Computed values

According to r²SCAN, RbHgScTe3 (Cmcm) has a formation energy per atom of -1.03 eV per atom.
According to r²SCAN, orthorhombic LuBiMoO$_{6}$ (Pca2$_{1}$) has a clamped-ion dielectric permittivity ε(∞) of 5.06, a lowest zone-center optical phonon frequency of 42 cm⁻¹, a maximum zone-center phonon frequency with LO-TO splitting of 909 cm⁻¹ and an average frequency ω$_{avg}$ of the polar lattice vibrations of 105 cm⁻¹.
When CaClF (P4/nmm) is measured, the refractive index is 1.668 (at 589 nm, in the basal plane). At the r²SCAN, of the electrons alone, at long wavelengths level, rorisite (CaClF) (P4/nmm) shows an optical refractive index of 1.700 and an optical anisotropy Δn of 0.029.
At the r²SCAN level, orthorhombic AgAuS (Fddd) shows a formation energy per atom of -0.11 eV per atom.
According to r²SCAN+rVV10, CsSbO2 (Pma2) has a mass density of 4.95 g/cm3, an E$_{compound}$ − E$_{competing}$ phases of 39 meV per atom and a cohesive energy (E$_{coh}$) of 3.96 eV per atom.
According to r²SCAN, LaNi2Ge (R-3m) has a r2SCAN square-wire resistivity ρ (w = 8 nm, T = 300 K) of 22.7 μΩ·cm.
According to r²SCAN, hexagonal YbPtSn (P-62m) has a mass density of 12.52 g/cm3, an E$_{compound}$ − E$_{competing}$ phases of 15 meV per atom, a cohesive energy (E$_{coh}$) of 4.71 eV per atom and an electronic DOS g(E$_{F}$) of 1.10 per eV per atom.
According to r²SCAN, rhombohedral cesium hexafluoroarsenate (R-3) has a mass density of 3.94 g/cm3, an E$_{compound}$ − E$_{competing}$ phases of -290 meV per atom and a cohesive energy (E$_{coh}$) of 3.77 eV per atom.
According to HSE, Rb2NaSc(BO3)2 (P-3m1) has a volume of 12.9 Å³ per atom.
At the r²SCAN level, tetragonal NaScSn (P4/nmm) shows an effective hole mass m$_{h}$* along the direction of largest mass of 3.59 m0, a DOS effective mass m$_{d}$* for holes of 5.95 m0, a splitting between the top two valence bands at the VBM of 0.35 eV, a minimum VB1–VB2 splitting over states near the VBM of 0.00 eV, an electron–hole directional contrast of 1.7 and a max(⟨m$_{e}$*⟩, ⟨m$_{h}$*⟩) of 1.80 m0.
At the r²SCAN level, tetragonal KCuS (P4/nmm) shows a theoretical VBM–CBM gap of 0.93 eV.
At the HSE level, inverse perovskite lithium barium hydride shows a theoretical VBM–CBM gap of 3.29 eV.
Experimentally, Cu3AsS4 (Pmn21) has a formation enthalpy of -172.2 kJ/mol (powder, 298 K, EMF). According to HSE, Cu3AsS4 (Pmn21) has a formation energy per atom of -0.31 eV per atom.
At the r²SCAN level, orthorhombic TlBi$_{3}$O$_{4}$I$_{2}$ (Amm2) shows a formation energy per atom of -1.11 eV per atom.
According to r²SCAN+rVV10, for the best-conducting or the mean polarisation, hexagonal In$_{3}$TaSe$_{2}$ (P-6m2) has an energy ħω_pl of the lowest plasma resonance (highest-conductivity or mean polarisation) of 4.19 eV.
At the PBEsol, at 300 K with vibrations level, BeRu₂NdC (Cmcm, #63) shows a finite-temperature volume V at 300 K (DFT-PBEsol, vibrations included) of 14.48 Å³ per atom.